| Compound | Symmetry | Case | experimental value | Theory | Remark | Result |
|---|---|---|---|---|---|---|
| tetragonal PbTiO3 | P4mm | - | a = 3.902, c = 4.156 Å (tetragonal perovskite, single crystal, 298 K, neutron diffraction) | rev-vdW-DF2 | doubtful | c-axis lattice parameter 4.206 Å |
| low cristobalite (SiO₂) | - | +1% (100) biaxial strain | unstrained SiO2 (cristobalite, P41212): density 2.26 g/cm³ (X-ray density, phase in fly ash sintered at 1200 C, X-ray diffraction); unstrained SiO2 (low cristobalite, P43212): a = 4.97, c = 6.93 Å | GGA-PBEsol | - | c-axis lattice parameter 7.107 Å; theoretical density 2.180 g cm⁻³; avg. NN distance r_NN 1.619 Å; shortest O–neighbor distance in the first coordination shell 1.619 Å; longest O bond length in the first coordination shell 1.620 Å; lattice strain perpendicular to the (100) planes 0.107 % |
| SnSb₂O₆ | R3 | +1.5% [112̄0] uniaxial strain | - | PBE+D3(BJ) | - | c-axis lattice parameter 14.74 Å; theoretical density 5.623 g cm⁻³; avg. NN distance r_NN 2.043 Å; shortest Sn–neighbor distance in the first coordination shell 2.056 Å; longest Sn bond length in the first coordination shell 2.226 Å; avg. transverse strain ε_T -0.650 % |
| LiMnF₃ | R3̄ | -1.5% (112̄0) biaxial strain | - | r²SCAN | - | c-axis lattice parameter 13.67 Å; theoretical density 3.664 g cm⁻³; avg. NN distance r_NN 1.979 Å; shortest Li–neighbor distance in the first coordination shell 1.947 Å; longest Li bond length in the first coordination shell 2.145 Å; lattice strain perpendicular to the (112̄0) planes 1.556 % |
| WS₂ | P6₃/mmc | +1% [112̄0] uniaxial strain | unstrained WS2 (molybdenite, P63/mmc): density 7.7325 g/cm³ (299 K, X-ray diffraction); unstrained WS2 (tungstenite, P63/mmc): a = 3.154, c = 12.362 Å | PBE+D3(BJ) | - | c-axis lattice parameter 12.12 Å; theoretical density 7.821 g cm⁻³; avg. NN distance r_NN 2.405 Å; shortest W–neighbor distance in the first coordination shell 2.405 Å; longest W bond length in the first coordination shell 2.413 Å; avg. transverse strain ε_T -0.169 % |
| InAlO₃ | R3c | +0.5% (101̄0) biaxial strain | - | GGA-PBE | - | c-axis lattice parameter 13.59 Å; theoretical density 5.937 g cm⁻³; avg. NN distance r_NN 1.953 Å; shortest O–neighbor distance in the first coordination shell 1.906 Å; longest O bond length in the first coordination shell 2.305 Å; lattice strain perpendicular to the (101̄0) planes -0.324 % |
| YScAlN₃ | P3m1 | -2.4% (101̄0) biaxial strain | - | GGA-PBEsol | - | c-axis lattice parameter 7.516 Å; theoretical density 5.154 g cm⁻³; avg. NN distance r_NN 2.161 Å; shortest Al–neighbor distance in the first coordination shell 2.083 Å; longest Al bond length in the first coordination shell 2.230 Å; lattice strain perpendicular to the (101̄0) planes 1.782 % |
| Cs2Pt | P63/mmc | - | - | GGA-PBEsol | - | c-axis lattice parameter 7.659 Å; theoretical density 7.204 g cm⁻³ |
| TiVO₃ | R3c | -2% (101̄0) biaxial strain | - | r²SCAN | - | c-axis lattice parameter 13.76 Å; theoretical density 4.840 g cm⁻³; avg. NN distance r_NN 1.940 Å; shortest O–neighbor distance in the first coordination shell 1.918 Å; longest O bond length in the first coordination shell 2.109 Å; lattice strain perpendicular to the (101̄0) planes 2.095 % |
| 8H-SiC | P6₃mc | +1.6% (101̄0) biaxial strain | unstrained SiC (8H, P63mc): a = 3.079, c = 20.147 Å (300 K); unstrained SiC (α, P63mc): density 3.18 g/cm³ (single crystal, whisker) | GGA-PBEsol | - | c-axis lattice parameter 20.46 Å; theoretical density 3.139 g cm⁻³; avg. NN distance r_NN 1.891 Å; shortest C–neighbor distance in the first coordination shell 1.890 Å; longest C bond length in the first coordination shell 1.919 Å; lattice strain perpendicular to the (101̄0) planes -0.537 % |
| InGa₂ScN₄ | P4̄2m | +2% [100] uniaxial strain | - | GGA-PBEsol | - | c-axis lattice parameter 4.769 Å; theoretical density 5.635 g cm⁻³; avg. NN distance r_NN 2.010 Å; shortest N–neighbor distance in the first coordination shell 1.975 Å; longest N bond length in the first coordination shell 2.143 Å; avg. transverse strain ε_T -0.763 % |
| HfZrGeSiO₈ | I4̄ | +2.25% [100] uniaxial strain | - | GGA-PBE | - | c-axis lattice parameter 10.55 Å; theoretical density 6.629 g cm⁻³; avg. NN distance r_NN 1.805 Å; shortest Zr–neighbor distance in the first coordination shell 2.197 Å; longest Zr bond length in the first coordination shell 2.259 Å; avg. transverse strain ε_T -0.711 % |
| CuSnO₂ | P4mm | - | - | rVV10 | doubtful | c-axis lattice parameter 4.325 Å |
| Fe₄Co₅Ni | P4/mmm | +3% [100] uniaxial strain | - | r²SCAN | - | c-axis lattice parameter 13.94 Å; theoretical density 8.438 g cm⁻³; avg. NN distance r_NN 2.440 Å; shortest Co–neighbor distance in the first coordination shell 2.422 Å; longest Co bond length in the first coordination shell 2.913 Å; avg. transverse strain ε_T -1.019 % |
| ZrSiC₂ | P6₃mc | -3% (101̄0) biaxial strain | - | GGA-PBEsol | - | c-axis lattice parameter 10.50 Å; theoretical density 4.667 g cm⁻³; avg. NN distance r_NN 1.922 Å; shortest Si–neighbor distance in the first coordination shell 1.831 Å; longest Si bond length in the first coordination shell 2.038 Å; lattice strain perpendicular to the (101̄0) planes 2.625 % |
| Cs₂Sn₂Cl₃Br₃ | P4mm | +0.8% [100] uniaxial strain | - | GGA-PBE | - | c-axis lattice parameter 11.52 Å; theoretical density 3.659 g cm⁻³; avg. NN distance r_NN 3.076 Å; shortest Sn–neighbor distance in the first coordination shell 2.707 Å; longest Sn bond length in the first coordination shell 3.010 Å; avg. transverse strain ε_T -0.124 % |
| cinnabar HgTe | - | - | - | GGA-PBEsol | doubtful | c-axis lattice parameter 10.17 Å |
| Hf₂Zr₂N₃ | R3m | -1.5% (101̄0) biaxial strain | - | GGA-PBE | - | c-axis lattice parameter 31.44 Å; theoretical density 10.32 g cm⁻³; avg. NN distance r_NN 2.244 Å; shortest N–neighbor distance in the first coordination shell 2.205 Å; longest N bond length in the first coordination shell 2.324 Å; lattice strain perpendicular to the (101̄0) planes 1.116 % |
| TiTaCAl | R3m | +3% [112̄0] uniaxial strain | - | GGA-PBE | - | c-axis lattice parameter 20.95 Å; theoretical density 7.645 g cm⁻³; avg. NN distance r_NN 2.320 Å; shortest C–neighbor distance in the first coordination shell 2.101 Å; longest C bond length in the first coordination shell 2.198 Å; avg. transverse strain ε_T -0.718 % |
| Ba2BiTaO6 | R-3 | +2% uniaxial strain along [1-100] | - | GGA-PBE | doubtful: the cells may differ in a second way, such as a distortion that only some of them made, so their differences needn't come from the stated change | c-axis lattice parameter 14.82 Å; theoretical density 7.790 g cm⁻³; avg. NN distance r_NN 2.196 Å; shortest Bi–neighbor distance in the first coordination shell 2.369 Å; longest Bi bond length in the first coordination shell 2.389 Å; avg. transverse strain ε_T -0.725 % |
| TaNbCo₆ | P4/mmm | +2.4% (100) biaxial strain | - | GGA-PBE | - | c-axis lattice parameter 7.437 Å; theoretical density 10.62 g cm⁻³; avg. NN distance r_NN 2.570 Å; shortest Ta–neighbor distance in the first coordination shell 2.570 Å; longest Ta bond length in the first coordination shell 2.629 Å; lattice strain perpendicular to the (100) planes -2.263 % |
| Rb₃TiF₇ | P4/mbm | -1.5% [100] uniaxial strain | unstrained Rb3TiF7 (P4/mbm): a = 8.202, c = 5.979 Å (diffraction); unstrained Rb3TiF7 (phase not stated): density 3.63 g/cm³ | GGA-PBE | - | c-axis lattice parameter 6.060 Å; theoretical density 3.506 g cm⁻³; avg. NN distance r_NN 2.263 Å; shortest Rb–neighbor distance in the first coordination shell 2.825 Å; longest Rb bond length in the first coordination shell 3.127 Å; avg. transverse strain ε_T 0.527 % |
| TiBiFe2O6 | R3 | -2.25% uniaxial strain along [11-20] | - | GGA-PBE | doubtful: the cells may differ in a second way, such as a distortion that only some of them made, so their differences needn't come from the stated change | c-axis lattice parameter 14.54 Å; theoretical density 6.555 g cm⁻³; avg. NN distance r_NN 1.977 Å; shortest O–neighbor distance in the first coordination shell 1.896 Å; longest O bond length in the first coordination shell 2.301 Å; avg. transverse strain ε_T 1.045 % |
| HfTiVN3 | P3m1 | -0.8% biaxial strain in the (10-10) plane | - | r²SCAN | - | c-axis lattice parameter 7.277 Å; theoretical density 8.968 g cm⁻³; avg. NN distance r_NN 2.123 Å; shortest V–neighbor distance in the first coordination shell 2.090 Å; longest V bond length in the first coordination shell 2.143 Å; lattice strain perpendicular to the (101̄0) planes 0.587 % |
| Tb₂BiO₂ | I4/mmm | +3% (100) biaxial strain | unstrained Tb2BiO2 (I4/mmm): a = 3.9, c = 13.326 Å (powder X-ray diffraction) | GGA-PBE | - | c-axis lattice parameter 14.06 Å; theoretical density 8.495 g cm⁻³; avg. NN distance r_NN 2.531 Å; shortest O–neighbor distance in the first coordination shell 2.245 Å; longest O bond length in the first coordination shell 2.290 Å; lattice strain perpendicular to the (100) planes -2.015 % |
| alpha-Ti | P63/mmc | -1.6% biaxial strain in the (10-10) plane | unstrained Ti (hex, P63/mmc): density 4.51 g/cm³; unstrained Ti (α (hcp), P63/mmc): a = 2.95, c = 4.65 Å | DFT-LDA | - | c-axis lattice parameter 4.454 Å; theoretical density 5.015 g cm⁻³; avg. NN distance r_NN 2.747 Å; shortest Ti–neighbor distance in the first coordination shell 2.747 Å; longest Ti bond length in the first coordination shell 2.892 Å; lattice strain perpendicular to the (101̄0) planes 1.818 % |
| Sr₂AlNbO₆ | P4/mmm | -3% (100) biaxial strain | - | r²SCAN | - | c-axis lattice parameter 7.558 Å; theoretical density 5.630 g cm⁻³; avg. NN distance r_NN 2.036 Å; shortest O–neighbor distance in the first coordination shell 1.862 Å; longest O bond length in the first coordination shell 2.002 Å; lattice strain perpendicular to the (100) planes 1.856 % |
| GeSi5N8 | I-4 | -1% biaxial strain in the (110) plane | - | r²SCAN | - | c-axis lattice parameter 6.468 Å; theoretical density 3.983 g cm⁻³; avg. NN distance r_NN 1.737 Å; shortest Si–neighbor distance in the first coordination shell 1.716 Å; longest Si bond length in the first coordination shell 1.755 Å; lattice strain perpendicular to the (110) planes 0.536 % |
| Mo4AlC3 | P63/mmc | +1.5% uniaxial strain along [11-20] | - | r²SCAN | - | c-axis lattice parameter 23.23 Å; theoretical density 7.609 g cm⁻³; avg. NN distance r_NN 2.203 Å; shortest C–neighbor distance in the first coordination shell 2.050 Å; longest C bond length in the first coordination shell 2.236 Å; avg. transverse strain ε_T -0.436 % |
| CuZr | Cm | - | - | GGA-PBEsol | doubtful | c-axis lattice parameter 5.381 Å; shortest Zr–neighbor distance in the first coordination shell 2.694 Å; longest Zr bond length in the first coordination shell 3.353 Å |
| Al₃As₂Sb | I4̄m2 | - | - | GGA-PBEsol | doubtful | c-axis lattice parameter 17.49 Å |
| Ti₃V₂Si₃ | P6₃/mcm | -2% (101̄0) biaxial strain | - | GGA-PBEsol | - | c-axis lattice parameter 4.793 Å; theoretical density 5.022 g cm⁻³; avg. NN distance r_NN 2.488 Å; shortest V–neighbor distance in the first coordination shell 2.397 Å; longest V bond length in the first coordination shell 2.528 Å; lattice strain perpendicular to the (101̄0) planes 1.342 % |